orthorhombic MgZr3N (space group Pmmm), (100) biaxial strain, ε = -2.4% | r2SCAN+SOC | volume 18.4 Å³/atom
monoclinic Na2H2Cl3F (space group Pm) | r2SCAN | mean electronic relative permittivity 2.259 | long-wavelength refractive index (mean over directions) 1.503
tetragonal In2Se5 (space group I4/m) | MS-PBEl | energy of formation -0.31 eV/atom
V6Mo3Al2Zn (space group Immm) | MACE-MPA-0 (machine-learned potential) | lowest optical phonon at the zone centre (negative if imaginary) 92.18 cm⁻¹
orthorhombic MgCd3O4 (space group Cmmm) | HSE06 (remark: doubtful: it includes the strain energy of another functional's geometry) | energy of formation -1.44 eV/atom
tetragonal NbV2In (space group P4/mmm) | LDA | volume 15.8 Å³/atom
tetragonal Ni2Cu2Al (space group I4/mmm), (001) biaxial strain, ε = -1% | OFR2 | calculated band gap 0.00 eV
CaTiF6 (space group Fm-3m) | PBEsol (remark: without LO-TO splitting) | top optical phonon 643 cm-1
rhombohedral Cd7S2Se3Te2 (space group R3m) | PBEsol | bulk modulus 50 GPa
orthorhombic Hf2PtAl3 (space group Cmmm) | TM | volume 16.9 Å³/atom
tetragonal HfZrZnAg (space group P4mm), in the HfZrAuAg lattice | HSE06 | density of states within about 0.2 eV of the Fermi level 0.258 states/eV per atom | mean Fermi velocity 6.462 10⁵ m/s
monoclinic LaSeS (space group Cm) | PBEsol | transverse speed of sound in a polycrystal 2.038 km/s | elastic Debye temperature 226.7 K
monoclinic Zn2Si2P3Sb (space group C2), in the Cd2Si2P3Sb lattice | PBEsol (remark: without LO-TO splitting) | top optical phonon 412 cm-1
α-Ti (space group P6_3/mmc), (10-10) biaxial strain, ε = +2.4% | PET-MAD-S 1.6 (machine-learned potential) (remark: without LO-TO splitting) | top optical phonon 154 cm-1
tetragonal AlMo7 (space group P4/mmm) | PET-OMat-S (machine-learned potential) | volume 15.6 Å³/atom
Ti2SnN (space group R3m) | PBEsol | volume 14.0 Å³/atom
CdO (space group Fm-3m), -1.2% biaxial strain in the (001) plane | HSE06 | calculated smallest direct gap 2.285 eV | energy relative to the unstrained cell 2.500 meV/atom | mean in-plane stress, positive in tension -2.642 GPa; vs experiment: unstrained CdO (rocksalt, Fm-3m): smallest direct gap = 2.3 eV (optical band gap)
monoclinic Hg3In3As2PSe3 (space group Cm) | AM05 (remark: doubtful: it includes the strain energy of another functional's geometry) | energy of formation -0.24 eV/atom
rhombohedral In3Ga2As4Sb (space group R3m) | r2SCAN (remark: without LO-TO splitting) | top optical phonon 250 cm-1
tetragonal Li4IClBr2 (space group I-4) | SevenNet-l3i5 (machine-learned potential) | elastic Debye temperature 165.6 K
PtPd2Au (space group P4/mmm), on the lattice of PtPd2Cu | PBEsol | phonon-limited resistivity at 300 K 4.3 μΩ cm
MgCdVO4 (space group Cm) | r2SCAN | energy of formation -2.21 eV/atom
rhombohedral Te2P2Se (space group R-3m) | MACE-MPA-0+D3(BJ) (machine-learned potential) (remark: without LO-TO splitting) | top optical phonon 273 cm-1
Pb2CdSe2Te (space group P-3m1) | PET-MAD-S 1.6 (machine-learned potential) (remark: without LO-TO splitting) | top optical phonon 147 cm-1
orthorhombic ZnSiO3 (space group Amm2), in the ZnGeO3 lattice | HSE06 | mean distance to the nearest neighbour 1.732 Å | mean distance from the Si site to its 4 nearest neighbours 1.679 Å
orthorhombic MoTi3Si4 (space group Pmm2) | vdW-DF3-opt2 | density of states within about 0.2 eV of the Fermi level 0.521 states/eV per atom
monoclinic Fe2NiB2 (space group P2/m) | PBEsol | density of states within about 0.4 eV of the Fermi level 0.933 states/eV per atom | spin polarisation near the Fermi level -39.08 % | largest spin moment on one atom 1.377 μB
Li2CuAs (space group F-43m) | PBEsol | lowest optical phonon at the zone centre (negative if imaginary) 143.4 cm⁻¹
Mo2GaC MAX phase | PET-OMAD-S (machine-learned potential) | volume 13.0 Å³/atom
ZnTe, under uniaxial strain of -1.2% in the [001] direction | revTPSS | calculated band gap 1.51 eV; vs experiment: unstrained ZnTe (F-43m): band gap = 2.26 eV
trigonal ZnHgSeTe (space group P3m1), (001) biaxial strain, ε = -1.5% | r2SCAN | lattice constant a 4.257 Å | lattice constant c 14.46 Å | density 6.915 g/cm³ | mean distance to the nearest neighbour 2.578 Å | shortest distance from Se to its first shell of neighbours 2.448 Å | longest distance from Se to its first shell of neighbours 2.668 Å
rhombohedral BaAs2B2O7 (space group R32) | r2SCAN | mean electron mass 0.90 m_e